DFT results

- tin(II) oxide in Pmn2_1, at 3 GPa: LDA cell volume per atom 15.8 Å^3/atom; vs measured: SnO (P4/nmm) at ambient pressure: volume 17.48 Å³/atom (diffraction)
- Sr5Sb3O12 in P-1, -1.6% [010] uniaxial strain: MACE-MPA-0 (machine-learned potential) cell volume per atom 14.7 Å^3/atom